First-principles data

compound  symmetry  case  method  remark  result  measured
DyIrGe2  Immm  (001) surface  RPBE  -  DFT (RPBE) adsorption energy for H* -0.31 eV; DFT-RPBE CH3 adsorption energy 0.50 eV; E_ads(H) − E_ads(CH3) (RPBE) -0.81 eV  -
monoclinic NbAs2 (niobium diarsenide)  C2/m, No. 12  (20-1) surface  r²SCAN+rVV10  -  surface energy 1.33 J/m2  -
tetragonal Ti3CuAl8  P4/mmm, No. 123  -  r²SCAN  -  mass per unit volume 3.87 g/cm^3; cohesion energy 4.32 eV per atom; Fermi-level density of states 0.37 per eV per atom  -
B-doped Si(001) with −2.3% applied strain in Sb ambient (Δμ_Sb = −0.96 eV)  -  -  r²SCAN  -  clearing chemical potential -1.01 eV; distance in chemical potential to a phase boundary 0.050 eV; segregation energy (E_segr) -0.169 eV  -
Tl2WO4  P-3m1  -  r²SCAN+rVV10  -  average volume per atom 19.2 Å³/atom  -
potassium-doped SnSe (10^18.64 cm⁻³) codoped with antimony (10^18 cm⁻³) and grown at T = 283 °C with anion share 1  -  -  Ours   (r²SCAN)  -  log₁₀ of the valence-band hole concentration in cm⁻³ 19.31; log10 of the compensating charge density in e/cm³ 17.99; common logarithm of the solubility per cubic centimeter 17.40; dopant supersaturation 0.141 eV  -
trigonal LaThTc3Os  P-3m1, No. 164  -  GGA-PBE  -  mass per unit volume 12.14 g/cm^3; energy above the convex hull of competing phases 45 meV/atom; cohesion energy 6.69 eV per atom; Fermi-level density of states 0.79 per eV per atom  -
tetragonal La2Pd2In  P4/mbm, No. 127  (201) surface  RPBE  -  dissociative adsorption barrier of gas-phase N2 (RPBE) 0.94 eV; E_ads(dissociated N2, adjacent fragments, RPBE) -0.59 eV; E_TS for N2 dissociation in RPBE 0.94 eV  -
tetragonal YRu2P2  I4/mmm, No. 139  (001) surface  learned potential, on a structure that it relaxed and DFT didn't  -  H adsorption energy from a machine-learned potential (geometry optimized with that potential, not DFT) -0.47 eV; MLIP adsorption energy of CH3 at the MLIP-relaxed geometry, without DFT relaxation 0.17 eV; machine-learning force field (MLFF) ΔE_ads(H) − ΔE_ads(CH3) after MLFF relaxation with no DFT refinement -0.65 eV  -
monoclinic Na4V2O7  C2, No. 5  -  r²SCAN  -  average volume per atom 15.1 Å³/atom  -
CdTe grown in a hydrogen ambient (10^0 bar, 600 °C, anion share 0.2) with As at a doping level of 10^18 cm⁻³  -  -  VASP (PBEsol)  -  log₁₀ of the valence-band hole concentration in cm⁻³ 17.86; common logarithm of the solubility per cubic centimeter 19.21; dopant supersaturation -0.338 eV  -
hexagonal TlCl3 (thallic chloride)  P-62c, No. 190  (11-22) surface  r²SCAN+rVV10  -  surface energy 0.24 J/m2  -
rhombohedral CsLiSc2O4  R3m, No. 160  -  r²SCAN  -  total magnetic moment per atom 0.00 μ_B/atom  -
WP2  Cmc21  -  r²SCAN  -  average volume per atom 14.8 Å³/atom  volume 14.64 Å³/atom (diffraction)
rock-salt scandium monobismuthide  -  -  r²SCAN+rVV10  -  total magnetic moment per atom 0.00 μ_B/atom  -
triclinic CsInHf2O6  P-1, No. 2  -  HSE  -  theoretical bandgap energy 5.37 eV  -
inverse perovskite La3InN  -  -  r²SCAN+rVV10  -  total magnetic moment per atom 0.00 μ_B/atom  -
Al3BC  P63/mmc  (10-10) surface  r²SCAN+rVV10  -  surface energy 1.95 J/m2  -
CsNaTe  P4/nmm  interstitial H  r²SCAN+rVV10, against HSE06's band edges  -  deepest defect level measured from the nearest band edge 1.42 eV; donor transition level below the conduction band minimum 1.42 eV; H_i acceptor level above the VBM 1.47 eV  -
hexagonal La2Os2Br  P-6m2, No. 187  -  r²SCAN  -  mass per unit volume 8.86 g/cm^3; cohesion energy 5.90 eV per atom; Fermi-level density of states 1.147 per eV per atom  -
rhombohedral Ca25Mg2O27  R-3m, No. 166  -  r²SCAN+rVV10  -  mass per unit volume 3.42 g/cm^3; energy above the convex hull of competing phases 27 meV/atom; cohesion energy 5.75 eV per atom  -
HF + CF₃COOH (T = 210 °C, p = 15000 Pa)  -  -  B3LYP-D3(BJ) saddle energies with OrbMol vibrations in Eyring rates  the pressure is the additive's, beside 1,000 Pa of HF  branching fraction of the additive-assisted channel in nitride etching 1; log10 selectivity towards nitride 5.82  -
TiBrCl  P-3m1  -  r²SCAN+rVV10  -  mass per unit volume 4.19 g/cm^3; energy above the convex hull of competing phases 46 meV/atom; cohesion energy 4.15 eV per atom  -
trigonal TbGaI  P-3m1, No. 164  -  vdW-DF3-opt2  -  sliding barrier ΔE_slide 1.49 meV/Å²; interlayer slip barrier (harder-to-shear interface if there are two) 1.49 meV/Å²  -